First-principles data

Within r²SCAN, orthorhombic Sn₃GaNb₁₂ [Pmmm, #47] is found to have a volume of 18.3 Å³ per atom.

orthorhombic PbPd₂Ca₂ [Fdd2, #43] was studied in r²SCAN, where its volume equals 23.7 Å³ per atom.

tetragonal Zn₂SiS₄ [I-42m, #121] was studied in r²SCAN, where its volume equals 20.7 Å³ per atom.

TaV3Ga2C2 [P3m1] was studied in r²SCAN, where its volume equals 12.4 Å³ per atom.

Within r²SCAN, TcIr3Al4 [Pmmm] is found to have a volume of 13.5 Å³ per atom.

Within r2SCAN+U, Gd2TiO5 [Pnma] is found to have a volume of 13.9 Å³ per atom.

hexagonal MnTaSi [P-62m, #189] was studied in r²SCAN, where its volume equals 14.0 Å³ per atom.

WZnAl2 [I-4m2] was studied in r²SCAN, where its volume equals 14.5 Å³ per atom.

Ba2NiTeO6 [Fm-3m] was studied in r2SCAN+U, where its volume equals 13.4 Å³ per atom. Experiment gives Ba2NiTeO6 (R-3m) a volume of 13.87 Å³/atom (diffraction).

rhombohedral Ni₂Li₂Si [R-3m, #166] was studied in PBEsol, where its volume equals 11.0 Å³ per atom.

Within r²SCAN, orthorhombic FeMn₃Ge₂ [Amm2, #38] is found to have a volume of 13.9 Å³ per atom.

Within HSEsol, tetragonal SnHgAg₂Te₄ [I-4, #82] is found to have a volume of 32.7 Å³ per atom.

3R-MoTe₂ was studied in r2SCAN+rVV10, where its volume equals 25.8 Å³ per atom. Experimentally, MoTe2 (P63/mmc) has a volume of 24.96 Å³/atom (diffraction).

Within rev-vdW-DF2, ZrSb [Cmcm] is found to have a volume of 23.4 Å³ per atom.

Within HSEsol, rhombohedral AgSmO₂ [R-3m, #166] is found to have a volume of 17.3 Å³ per atom.

LaAu3Si2 [Cmcm] was studied in r²SCAN, where its volume equals 19.3 Å³ per atom.

tetragonal Al₃CuAs₂Se₂ [P-4m2, #115] was studied in r²SCAN, where its volume equals 22.2 Å³ per atom.

Within r²SCAN, La2Ni2Zn [Immm] is found to have a volume of 20.3 Å³ per atom.

Within r2SCAN+rVV10, orthorhombic RbCsSe₅ [P2₁2₁2₁, #19] is found to have a volume of 32.6 Å³ per atom.

rhombohedral BiPd₄Mg₃ [R-3m, #166] was studied in PBEsol, where its volume equals 16.8 Å³ per atom.

Within r2SCAN+U+rVV10, beta-Mo₃Fe₂O₁₂ is found to have a volume of 16.1 Å³ per atom.

Within optB86b-vdW, Nb2PtTe6 [C2/m] is found to have a volume of 26.8 Å³ per atom.

tetragonal Ga₃Ca₅ [I4/mcm, #140] was studied in r²SCAN, where its volume equals 29.1 Å³ per atom.

Within r²SCAN, Pt3Cu4Zn [Pmmm] is found to have a volume of 13.2 Å³ per atom.

Within r²SCAN, cubic RhFe₂Ge [F-43m, #216] is found to have a volume of 12.7 Å³ per atom.

Within r²SCAN, Cu2HgIn2S5 [C2] is found to have a volume of 22.1 Å³ per atom.

Within PBEsol, tetragonal V₂TaC [P4/nmm, #129] is found to have a volume of 12.3 Å³ per atom.

Within r²SCAN, tetragonal GdLiCl₄ [I4₁/a, #88] is found to have a volume of 23.0 Å³ per atom. In experiments on it, the volume is 22.91 Å³/atom (diffraction).

4Hb-TaS2 [P63/mmc] was studied in r2SCAN+rVV10, where its volume equals 19.3 Å³ per atom. In experiments on TaS2 (Fmm2), the volume is 35.06 Å³/atom (diffraction).

monoclinic Sb₂As₃Se₉ [P2₁/c, #14] was studied in r2SCAN+rVV10, where its volume equals 28.2 Å³ per atom.

Within r2SCAN+rVV10, tetragonal Zn₅SeS₄ [I-4m2, #119] is found to have a volume of 20.0 Å³ per atom.

Ba2SbBr [R-3m] was studied in r2SCAN+rVV10, where its volume equals 41.6 Å³ per atom.